LT-TiPtGe (+1.6% biaxial (001) strain at constant perpendicular cell length) was studied in PBEsol, where its direction-averaged hole mass m$_{h}$ (harmonic mean) equals 0.632 m₀, its strain energy equals 9.207 meV atom⁻¹ and its average in-plane stress (tensile positive) equals 5.367 GPa.

rock-salt zirconium nitride ((001)-plane biaxial strain: -1.5%) was studied in PBE, where its density of states within about 0.2 eV of the Fermi energy equals 0.329 states/eV per atom, its average band velocity magnitude at E$_{F}$ equals 10.16 10⁵ m/s, its strain energy equals 10.97 meV atom⁻¹ and its average in-plane stress (tensile positive) equals -9.782 GPa.

Cd1 Mg2 O4 Zn1 (space group P3m1) ((11-20)-plane biaxial strain: -1%) was studied in PET-OMat-S (machine-learned potential) (remark: without LO-TO splitting), where its top zone-centre optical mode equals 610 cm⁻¹.

Experimentally, Ce1 Ir5 (P6/mmm) has a volume of 17.43 Å³/atom (diffraction). Within r2SCAN, Ce1 Ir5 (space group P6/mmm) is found to have a volume of 17.3 Å3/atom.

Within LDA, Al1 Sc1 Se2 Te1 (space group R3m) is found to have an effective mass of electrons of 0.42 m₀.

TaNbO5 (space group Pm) was studied in PBE (remark: doubtful), where its effective mass of electrons equals 0.58 m₀.

B1 In1 P1 Sb1 (space group Pmm2) was studied in PBE, where its enthalpy of formation equals 0.18 eV atom⁻¹.

La1 Na1 O6 Zr2 (space group Fm-3m) was studied in PET-MAD-S 1.6 (machine-learned potential), where its volume equals 14.0 Å3/atom.

Ge3 Si1 (space group P3m1) was studied in rVV10, where its volume equals 23.3 Å3/atom.

Within HSE06@PBE, sodium germanate (space group Cmc2$_{1}$) (+3% biaxial (001) strain at constant perpendicular cell length) is found to have a calculated smallest valence-to-conduction band gap at the same k-point of 4.948 eV.

Experimentally, Ag1 Ge1 Li2 (R-3m) has a = 4.442, c = 42.71 Å (150 K, diffraction). Ag1 Ge1 Li2 (space group R-3m) was studied in PBE, where its length of lattice vector a equals 4.480 Å, its lattice parameter c equals 43.09 Å, its mass density equals 5.171 g/cm^3, its average nearest-neighbor distance ⟨d$_{NN}$⟩ equals 2.645 Å, its min. Li–1NN distance equals 2.647 Å and its longest Li bond length in the first coordination shell equals 3.285 Å.

Ge1 O4 Sn1 (space group Pmmm) was studied in HSE06, where its calculated energy gap equals 2.55 eV.